DFT results

When Cu3Au-type Pt₃V (in the FePt₃ lattice) is calculated with LDA, the near-Fermi-level density of states (DOS, window half-width ≈ 0.2 eV) is 1.065 states/eV per atom, the ⟨v_F⟩ is 2.719 10⁵ m/s, the spin polarization P close to the Fermi level is 72.66 % and the largest local spin magnetic moment μ_spin is 1.326 μB. In the lab, unstrained Pt3V (phase not stated) shows an ordered moment of 1 μB (for V, 1.7 K, atomically ordered).
We ran CHGNet 0.3.0+D3(BJ) (machine-learned potential) on Sn₂TiS₆ in P-3m1 ((0001) plane strained biaxially by +0.8%) and found that its average volume per atom is 21.1 Å^3/atom.
We ran PBE on MgAgAs-type SnAuLu and found that its average volume per atom is 24.6 Å^3/atom. In experiments on it, the volume is 23.58 Å³/atom (diffraction).
When NbRu₂CN₂ in Pm (in the Ta₂NbCN₂ lattice) is calculated with PBEsol, the near-Fermi-level density of states (DOS, window half-width ≈ 0.2 eV) is 0.732 states/eV per atom.